DFT results

At the vdW-DF2 level, NdB4 (P4/mbm) shows an E_f of -0.50 eV atom⁻¹. When it is measured, the formation enthalpy is -266 kJ/mol (give or take 0.016, at 298 K).
At the optB86b-vdW level, CeIn3 (Pm-3m) shows an E_f of -0.43 eV atom⁻¹. In the lab, it shows a formation enthalpy of -47.88 kcal/mol (AuCu3 type, 298 K, DTA).
According to BEEF-vdW, with its ensemble's spread, orthorhombic SiS2 (Ibam) has an E_f of -0.70 eV atom⁻¹. As measured, SiS2 (Ibam) has a formation enthalpy of -250.6 kJ/mol (298 K).
At the rev-vdW-DF2 level, CsCl-type ScPd shows an E_f of -0.92 eV atom⁻¹. In the lab, it shows a formation enthalpy of -179 kJ/mol, or -0.926 eV/atom.
At the MS2 level, Na2Ga2GeS6 (Fdd2) shows an E_f of -0.90 eV atom⁻¹.
According to HSE06, corrected for spin-orbit coupling, RhPb (P6/mmm) has an E_f of -0.26 eV atom⁻¹. When it is measured, the formation enthalpy is -33 kJ/mol, or -0.171 eV/atom (high-temperature direct synthesis calorimetry).
According to PBE, demicheleite-(Br) (BiSBr) (remark: it relaxed far from the starting structure) has an E_f of -0.55 eV atom⁻¹. In the lab, it shows a formation enthalpy of -168 kJ/mol (give or take 0.02, at 298 K, from decomposition pressures).
According to HSE06+D3, titanite-type CaSi2O5 (C2/c) has an E_f of -3.09 eV atom⁻¹. Experimentally, CaSi2O5 (P-1) has a formation enthalpy of -2483 kJ/mol (by high-temperature oxide melt calorimetry).
At the r²SCAN level, antifluorite K2Se shows an E_f of -1.30 eV atom⁻¹. In the lab, it shows a formation enthalpy of -372.6 kJ/mol.
At the HSEsol level, RbCoF3 (Pm-3m) shows an E_f of -2.68 eV atom⁻¹.
At the r²SCAN+D4 level, chalcopyrite LiGaTe2 (I-42d) shows an E_f of -0.73 eV atom⁻¹.
At the BLYP level, RDP (RbH2PO4) (I-42d) shows an E_f of -1.79 eV atom⁻¹. When it is measured, the formation enthalpy is -1569.7 kJ/mol (298 K).
At the revPBE+D3 level, spinel LiTi2O4 shows an E_f of -2.80 eV atom⁻¹.
At the BLYP level, Na2CdGe2S6 (Cc) (remark: it relaxed far from the starting structure) shows an E_f of -0.72 eV atom⁻¹.
At the rVV10 level, NbMn2 Laves phase shows an E_f of -0.20 eV atom⁻¹. Experimentally, it has a formation enthalpy of -45.04 kJ/mol, or -0.1556 eV/atom (C14 Laves, MgZn2-type, 298 K, drop isoperibolic calorimetry in Ni bath).
According to r²SCAN+D3, Pb2(VO)3(SeO3)5 (Pnma) has an E_f of -1.51 eV atom⁻¹.